DFT results

Compound & Symmetry & Case & experimental value & Theory & Remark & Ionization potential (IP) [eV] \\
\hline
1T-hafnium(IV) selenide & - & freestanding sheet, 2 layers & - & PBE & - & 5.4 \\
HfNiSi & F-43m, No. 216 & (110)-oriented surface, 4.0 Å film & - & PBEsol & - & 4.0 \\
orthorhombic copper germanium selenide & - & (100)-oriented surface, 4.0 Å film & - & PBE+D3(BJ) & - & 4.7 \\
rubidium chloride & Pm-3m, No. 221 & (110)-oriented surface, 16.5 Å film & - & PBE+D3(BJ) & - & 5.5 \\
rutile hafnium dioxide & - & (001)-oriented surface, 8.0 Å film & - & HSE06@PBE & - & 6.4 \\
Pb2SSe & R-3m, No. 166 & (11-20)-oriented surface, 10.6 Å film & - & HSE06 & - & 4.7 \\
wurtzite indium monoantimonide & - & (11-20)-oriented surface, 9.4 Å film & InSb (F-43m): ionisation energy 4.77 eV & MS2 & - & 4.9 \\
GeSb2Te4 & - & sheet & - & PBEsol & doubtful & 4.5 \\
C2SiZr & R3m, No. 160 & (11-20)-oriented surface, 8.3 Å film & - & PBEsol & - & 3.4 \\
indium monophosphide & - & (110)-oriented surface, 10.4 Å film & ionisation energy 5.69 eV ((110) face, photothreshold) & PBE & - & 5.2 \\
BaScO2I & Cmcm & (100) surface, 9.1 Å film & - & PBEsol & - & 4.4 \\
K2PtCl6-type rubidium hexachlorotitanate(IV) & - & (111)-oriented surface, 11.8 Å film & - & WC & - & 6.6 \\
2H β-gallium monoselenide & - & freestanding sheet, 2 layers & GaSe (P-6m2): ionisation energy 5.4 eV (ultraviolet photoemission in ultrahigh vacuum) & MS2 & - & 5.7 \\
In2O6W & P42/mnm, No. 136 & (001)-oriented surface, 9.6 Å film & - & r2SCAN & - & 5.2 \\
W2MoS6 & Cm & sheet, 1 layer & - & AM05 & - & 5.8 \\
InSbTe3 & R3m & sheet, 1 layer & - & PBE+D3(BJ) & doubtful & 4.8 \\
monoclinic aluminum orthoniobate & C2/m, No. 12 & (100)-oriented surface, 5.8 Å film & - & PBEsol & - & 7.6 \\
W4SeS7 & - & neutral S vacancy (site 2 of 3) in a sheet, 36-atom cell & - & PBEsol & doubtful & 5.8 \\
GaInTe5 & I-4, No. 82 & (100)-oriented surface, 11.9 Å film & - & PBEsol & - & 5.4 \\
yttrium oxide iodide & P4/nmm, No. 129 & freestanding sheet, 1 layer & - & PBE0@PBE & - & 7.2 \\
alpha-cristobalite silicon(IV) oxide & P41212, No. 92 & (001)-oriented surface, 5.3 Å film & SiO2 (amorphous): ionisation energy 9.4 eV & PBE & - & 8.0 \\
zinc-blende CdS & F-43m & (110) surface, 12.6 Å film & CdS (phase not stated): ionisation energy 6.7 eV (single crystal, (110) face, 1x1 surface) & PBE+D3(BJ) & - & 6.0 \\
CGeSi2 & R3m, No. 160 & (11-20)-oriented surface, 3.4 Å film & - & LDA & - & 5.0 \\
HgCd2ZnO4 & P3m1 & (11-20) surface, 6.9 Å film & - & PBEsol & - & 5.8 \\